DFT results

We ran r²SCAN+rVV10 on monoclinic Na3DyCl6 [P2_1/c] (remark: 4f moments left out) and found that its net magnetic moment μ is 0.0 μ_B/atom. We ran PBE-D3(BJ) on SiO2 (ATS topology) at T = 265 K and p = 2 bar and found that its energy ΔE above the quartz-type phase is 10.2 kJ/mol per T. When YNi4Cu [P-6m2] is calculated with r2SCAN meta-GGA, the net magnetic moment μ is 0.2 μ_B/atom. When double perovskite strontium aluminum niobate (gap: HSE06, wavelength: 589, thickness: 500) is calculated with r²SCAN with independent particles and HSE06's gap, where absorption reaches 1 per μm, the optical absorption edge taken at α = 1 μm⁻¹ is 4.74 eV. We ran DFT (PBE) on cubic LaCu [Pm-3m] and found that its mean atomic volume is 25 Å3/atom. When a (110) slab of cubic ZnO (zinc monoxide) [F-43m] is calculated with band alignment in G0W0 (on r²SCAN's bands), the G0W0 ionization potential of the most stable surface is 7.48 eV and the electron affinity from one-shot GW is 4.72 eV. Experiment gives ZnO (P63mc) an ionisation energy of 8 eV (approximate) and an electron affinity of 4.2 eV. When orthorhombic BaCaSn [Pnma] is calculated with HSE06 hybrid DFT, the computed direct gap Eg^dir is 0.69 eV. We ran r²SCAN+rVV10 on NaBaHTe [P-6m2] and found that its formation energy per atom is -1.2 eV atom⁻¹. When WS2 grown at 1050 °C with anion share 0.7, incorporating 50% WSe2 and 10^19.6 niobium atoms per cm³ is calculated with VASP (PBEsol with hybrid band edges), the log10 of the free hole concentration p in cm⁻³ is 18.58, the acceptor level measured from the valence-band edge is 0.163 eV, the base-10 logarithm of the equilibrium solubility in cm⁻³ is 20.62 and the solute supersaturation Δμ is -0.682 eV. When NaCl-type zirconium monophosphide is calculated with r2SCAN meta-GGA, the computed energy gap is 0.0 eV. When monoclinic KVTeO5 [P2_1/c] is calculated with r2SCAN meta-GGA, the mass density is 3.39 g/cm^3, the decomposition energy ΔEd (compound minus competing phases) is 14 meV/atom and the cohesive energy is 4.74 eV atom⁻¹. We ran r²SCAN+rVV10 on monoclinic MgSiI4 [P2/c] and found that its net magnetic moment μ is 0.0 μ_B/atom. We ran r²SCAN+rVV10 on a (0001)-oriented hexagonal Th7Co3 surface [P6_3mc] (non-spin-polarized) and found that its surface energy per unit area is 1.4 J/m². When the calculated Ga2AsSb structure is calculated with VASP (mBJ), the log10 of the direct eeh Auger coefficient is -30.73 cm⁶/s, the log10 of the direct hhe Auger coefficient is -27.94 cm⁶/s and the min(EX, EL) − EΓ is 0.0842 eV. When orthorhombic ZnBeS2 [Pna2_1] is calculated with r²SCAN+rVV10, the mean atomic volume is 17 Å3/atom. When spinel MgIn2O4 [Fd-3m] (ion: Mg, by: vacancy) is calculated with the learned potential PET-MAD (on structures that it relaxed and DFT didn't), the vacancy-mediated Mg migration barrier (MLIP) is 0.52 eV and the 3D percolation barrier for magnesium vacancy hopping, computed with a machine-learning force field (MLFF) is 0.52 eV. When V2CrB6 [P6/mmm] is calculated with r2SCAN meta-GGA, the computed energy gap is 0.0 eV. When tetragonal LaRhP [I4_1md] is calculated with r²SCAN+rVV10, the formation energy per atom is -1.4 eV atom⁻¹. We ran r2SCAN meta-GGA on a (110)-oriented tetragonal Ti5AlSb2 surface [I4/mcm] and found that its surface energy per unit area is 1.7 J/m². When a (001)-oriented tetragonal BaLaIr4Sn4 surface [P4mm] is calculated with DFT (PBE), the surface energy per unit area is 0.8 J/m². We ran r²SCAN+rVV10 on cubic LaPd3B [Pm-3m] and found that its mean atomic volume is 17 Å3/atom. Experimentally, it has a volume of 15.13 Å³/atom (diffraction). We ran DFT (PBE) on monoclinic Ba3Ta5N10 [C2/m] and found that its mean atomic volume is 15 Å3/atom. When Si: silicon with 2 B, 1 F and 1 H added, and 1 Si removed, in charge state −1, structure d32295 is calculated with our DFT code (PBEsol), the relative energy (starting structure = 0) is -1.33 eV. We ran VASP (PBE+U) on P in AlN and found that its trap energy measured from the top of the valence band is 0.5147 eV, its Eb (hole capture) is 0.0217 eV, its DLTS peak position is 256 K and its radiative electron capture rate constant is 5.82 10⁻¹³ cm³/s. When KSnCl3 [Cmc21] is calculated with r2SCAN meta-GGA, the mean atomic volume is 30 Å3/atom. We ran r2SCAN meta-GGA on rock-salt ZnS [Fm-3m] and found that its formation energy per atom is -0.7 eV atom⁻¹. Measurements on ZnS (β, F-43m) find a formation enthalpy of -203 kJ/mol. We ran r2SCAN meta-GGA on rhombohedral CaYS2 [R-3m] and found that its mass density is 3.67 g/cm^3, its decomposition energy ΔEd (compound minus competing phases) is 18 meV/atom, its cohesive energy is 5.37 eV atom⁻¹ and its density of states at the Fermi energy is 0.33 per eV per atom. We ran r2SCAN meta-GGA on EuScS2 [R-3m] and found that its maximum local magnetic moment is 6.76 μB, its μ0M is 0.00 T, its modulus of the electron spin polarization P(EF) is 0.0 % and its min(E_non-FM) − EFM is -5 meV per magnetic atom. When cubic LaMgNi4 [F-43m] is calculated with r2SCAN meta-GGA, the mean atomic volume is 15 Å3/atom. When hexagonal GdMg2 [P6_3/mmc] is calculated with r2SCAN meta-GGA, the mean atomic volume is 27 Å3/atom. Experimentally, GdMg2 (Fd-3m) has a volume of 26.27 Å³/atom (diffraction). We ran HSE06 hybrid DFT on BaCu2S2 [C2/m] and found that its computed energy gap is 1.8 eV. When BaCu2S2 (phase not stated) is measured, the band gap is 2.3 eV. When tetragonal Ca5Pt2Bi [I4/mcm] is calculated with r2SCAN meta-GGA, the mean atomic volume is 28 Å3/atom.